{"formula": "2H-WSe2", "sg": "P63/mmc, No. 194", "case": "biaxially strained by +3% in the (0001) plane", "xc": "r2SCAN+rVV10", "strain energy [meV atom⁻¹]": 26.27, "average in-plane normal stress (+ tensile, − compressive) [GPa]": 6.540}
{"formula": "trigonal Sc2AlN3", "sg": "P-3m1, No. 164", "case": "+1.6% strain applied along the [0001] axis", "xc": "CHGNet 0.3.0+D3(BJ) (machine-learned potential)", "V/N [Å³ per atom]": 10.2}
{"formula": "R8 Si", "sg": "R-3, No. 148", "xc": "spline MEAM (force field)", "remark": "doubtful", "polycrystalline transverse sound velocity [km/s]": 5.546, "ΘD (elastic) [K]": 713.0, "measured": "Si (Fd-3m): transverse speed of sound = 5.35 km/s (298 K, isotropic average from elastic moduli); Si (diamond, Fd-3m): Debye temperature = 650 K (0 K)"}
{"formula": "hexagonal FePd", "sg": "P63/mmc, No. 194", "case": "(0001) plane strained biaxially by +2%, remaining dimensions unchanged", "xc": "DFT (PBEsol)", "total magnetic moment per atom [μ_B/atom]": 1.61, "measured": "unstrained FePd (alloy, Fm-3m): saturation moment per atom = 1.685 μB (magnetic induction)"}